Computed values

Q: What does r²SCAN give for RbMgCuC4 [I-4m2]?
A: The magnetization M is 0.0 μ_B/atom.

Q: What does HSE06 give for RbHgF$_{4}$ [Cmmm]?
A: The calculated minimum direct energy gap is 2.30 eV and the volumetric mass density is 5.30 g/cm^3.

Task: estimate the HSE06 result for ordered Ga$_{0.5}$Al$_{0.5}$Te [P$\bar{6}$m2].
Answer: calculated electronic band gap 1.3 eV

Task: estimate the PBE result for Cs$_{2}$SrSn$_{4}$ [Cmcm].
Answer: magnetization M 0.0 μ_B/atom

Measurements on Zr4Fe4Si7 (I4/mmm) find a volume of 14.46 Å³/atom (diffraction).
Task: estimate the r²SCAN result for Zr4Fe4Si7 [I4/mmm].
Answer: average volume per atom 14 Å^3/atom

As measured, LiCl (Fm-3m) has a density of 2.07 g/cm³ (cubic, 298 K) and a cohesive energy of 689.66 kJ/mol (298 K).
Q: What does r²SCAN give for B1 lithium chloride?
A: The volumetric mass density is 2.11 g/cm^3, the energy relative to the most stable decomposition products is -2017 meV per atom and the atomization energy per atom is 3.51 eV per atom.

Experimentally, Li2CdSiS4 (Pmn21) has a density of 2.88 g/cm³ (orthorhombic, X-ray density).
Task: estimate the r²SCAN result for Li2CdSiS4 [Pmn21].
Answer: volumetric mass density 2.84 g/cm^3, energy relative to the most stable decomposition products -31 meV per atom and atomization energy per atom 3.73 eV per atom

Task: estimate the r²SCAN result for K$_{3}$BiO$_{4}$ [P$\bar{1}$].
Answer: calculated electronic band gap 1.8 eV